{"formula": "HgSiN₂", "sg": "Pna2₁", "xc": "DFT-r2SCAN", "volumetric mass density [g/cm³]": 8.71, "signed distance to the hull of all other phases (positive above) [meV per atom]": 414, "cohesive energy (E_coh) [eV per atom]": 4.01}
{"formula": "AuAlO₂", "sg": "I4₁/a", "case": "temperature: 300", "xc": "Boltzmann equation in r2SCAN+rVV10", "direction-averaged lattice contribution to the thermal conductivity at room temperature from Boltzmann transport theory at the r2SCAN level [W m⁻¹ K⁻¹]": 4.98}
{"formula": "SrMn₂H₆", "sg": "Imma", "xc": "DFT-r2SCAN", "volumetric mass density [g/cm³]": 3.68, "signed distance to the hull of all other phases (positive above) [meV per atom]": 17, "cohesive energy (E_coh) [eV per atom]": 2.78, "density of states at the Fermi level [per eV per atom]": 0.14}
{"formula": "Cs5RbPdTe2", "sg": "I-4m2", "xc": "DFT-PBE", "volumetric mass density [g/cm³]": 3.62, "signed distance to the hull of all other phases (positive above) [meV per atom]": 29, "cohesive energy (E_coh) [eV per atom]": 2.10}
{"formula": "Li₂Mn₂Hg₁₃O₃", "sg": "C2/m", "xc": "DFT-r2SCAN", "E_f [eV per atom]": -0.66}
{"formula": "BaZn₂(BO₃)₂", "sg": "P2₁2₁2₁", "xc": "G0W0 with the Bethe-Salpeter equation (from r2SCAN)", "remark": "estimated for the indirect exciton, with the direct one at 5.68 eV", "calculated E_g^opt (G0W0+BSE) [eV]": 5.56}
{"formula": "Co₂OF₃", "sg": "Imma", "xc": "r2SCAN+U", "E_f [eV per atom]": -1.97}
{"formula": "Co₂NiAl₂", "sg": "I4/mmm", "xc": "DFT-r2SCAN", "cell volume per atom [A^3/atom]": 11.7}
{"formula": "CeNb2O6", "sg": "Cmmm", "xc": "DFT-r2SCAN", "cell volume per atom [A^3/atom]": 13.7}
{"formula": "RuCu₄Zn₂", "sg": "R3̄m", "xc": "DFT-r2SCAN", "volumetric mass density [g/cm³]": 9.35, "signed distance to the hull of all other phases (positive above) [meV per atom]": 94, "cohesive energy (E_coh) [eV per atom]": 3.53, "density of states at the Fermi level [per eV per atom]": 0.39}
{"formula": "CsK₂Lu₃O₆", "sg": "C2/m", "xc": "HSE06 with spin-orbit coupling", "HSE06 band gap including spin-orbit coupling [eV]": 4.59, "HSE06 spin splitting at the valence band maximum [meV]": 0.000, "Rashba spin-orbit coupling parameter at the top of the valence band in HSE06 [eV Å]": 0.00, "CBM spin splitting (HSE06) [meV]": 0.000, "Rashba parameter at the conduction band minimum (HSE06) [eV Å]": 0.00, "valley splitting at the valence band maximum (HSE06) [meV]": 0.000}
{"formula": "MgSO4·H2O", "sg": "C2/c", "experiment": "density 2.57 g/cm³", "xc": "DFT-PBE", "volumetric mass density [g/cm³]": 2.46, "signed distance to the hull of all other phases (positive above) [meV per atom]": -26, "cohesive energy (E_coh) [eV per atom]": 4.40}
{"formula": "BaFeO₂F", "sg": "Imma", "xc": "DFT-r2SCAN", "volumetric mass density [g/cm³]": 6.06, "signed distance to the hull of all other phases (positive above) [meV per atom]": 44, "cohesive energy (E_coh) [eV per atom]": 5.37}
{"formula": "LaFeGe₃", "sg": "I4mm", "xc": "DFT-r2SCAN", "maximum local moment m_max [μ_B]": 1.71, "net magnetization [T]": 0.14, "abs(P(E_F)) [%]": 6, "energy gain of the FM state over the most stable alternative spin configuration [meV per magnetic atom]": 47}
{"formula": "KPd2O3", "sg": "R-3m", "experiment": "volume 16.66 Å³/atom (293 K, diffraction)", "xc": "DFT-PBE", "cell volume per atom [A^3/atom]": 17.2}
{"formula": "LiSn₂Te₃", "sg": "P3₁12", "xc": "DFT-r2SCAN", "volumetric mass density [g/cm³]": 5.89, "signed distance to the hull of all other phases (positive above) [meV per atom]": 14, "cohesive energy (E_coh) [eV per atom]": 2.95, "density of states at the Fermi level [per eV per atom]": 0.54}
{"formula": "Cs₂CoO₃", "sg": "C2/m", "xc": "r2SCAN+rVV10", "cell volume per atom [A^3/atom]": 21.4}
{"formula": "TaOsSb", "sg": "F4̄3m", "xc": "rev-vdW-DF2", "E_f [eV per atom]": -0.18}
{"formula": "Sr₂CuAuAs₂", "sg": "Pmma", "xc": "r2SCAN+rVV10", "E_f [eV per atom]": -1.00}
{"formula": "CsNa₂Au₃S₃", "sg": "Pmma", "xc": "r2SCAN+rVV10", "E_f [eV per atom]": -0.78}
{"formula": "SrMnSi", "sg": "P4/nmm", "xc": "PBE with spin-orbit coupling in second variation", "MAE per unit volume K (PBE) [MJ/m³]": 0.34, "magnetocrystalline anisotropy energy per magnetic atom (PBE) [meV]": 0.151, "m_orb of the most magnetic atom (PBE) [μ_B]": 0.008}
{"formula": "BeMoO4", "sg": "P3121", "case": "temperature: 1200", "xc": "PET-MAD, by classical dynamics at 300 K", "α_L(300 K) from MD with a universal MLIP [10⁻⁶/K]": 23.3}
{"formula": "LaScOSe₂", "sg": "C2/m", "xc": "DFT-HSE06", "calculated band-gap energy [eV]": 1.10}
{"formula": "Al(CO₃)(OH)", "sg": "P2₁", "xc": "DFT-HSE06", "calculated band-gap energy [eV]": 7.42}
{"formula": "Gd6CoCl10", "sg": "P-1", "xc": "r2SCAN+rVV10", "E_f [eV per atom]": -2.17}
{"formula": "NaLuHf2O6", "sg": "R3", "xc": "r2SCAN+rVV10", "cell volume per atom [A^3/atom]": 12.6}
{"formula": "Li₄MgCo₃O₈", "sg": "R3̄m", "xc": "r2SCAN+U", "maximum local moment m_max [μ_B]": 0.95, "net magnetization [T]": 0.00, "energy gain of the FM state over the most stable alternative spin configuration [meV per magnetic atom]": -1}
{"formula": "CsGeCl₃ (cesium germanium chloride)", "sg": "Pm", "experiment": "CsGeCl3 (R3m): highest zone-centre phonon 237 cm⁻¹ (powder, unpolarised Raman)", "xc": "a learned potential, harmonic, on a structure that the potential relaxed and DFT didn't", "MLIP-predicted lowest ω_opt(Γ) (< 0 if imaginary) [cm^-1]": -14, "ML-potential frequency of the top Gamma-point phonon excluding the LO shift [cm^-1]": 335, "lowest cell-doubling zone-boundary phonon frequency (MLIP, imaginary modes shown as negative) [cm^-1]": 10, "largest imaginary phonon frequency from a machine-learning potential (given as negative, 0 if none) [cm^-1]": -14, "phonon ω_max (MLIP) [cm^-1]": 347}
{"formula": "MnScZrF9", "sg": "P3m1", "xc": "DFT-PBEsol", "net spin moment [μB per atom]": 0.00}
{"formula": "CuZnBS₃", "sg": "C222₁", "xc": "DFT-HSE06", "calculated direct band gap [eV]": 3.41, "volumetric mass density [g/cm³]": 4.08, "signed distance to the hull of all other phases (positive above) [meV per atom]": 29}
{"formula": "MgAu2O4", "sg": "I41/a", "xc": "r2SCAN+rVV10", "E_f [eV per atom]": -0.74}
{"formula": "NaSbO₃ (sodium antimonate)", "sg": "R3̄c", "case": "compare: structure", "experiment": "NaSbO3 (R-3): volume 12.92 Å³/atom (diffraction)", "xc": "RPBE", "V_RPBE [A^3/atom]": 12.32, "E_form (GGA-RPBE) [eV per atom]": -1.328}